Simulation summary

According to r2SCAN+D3(BJ), Al3As2Sb (P3m1) has a cell volume per atom of 25 Å³/atom.
According to DFT-PBEsol, hexagonal tantalum monocarbide (TaC) (No. 194) has a cell volume per atom of 13 Å³/atom. Experiment gives TaC (Fm-3m) a volume of 11.04 Å³/atom (diffraction).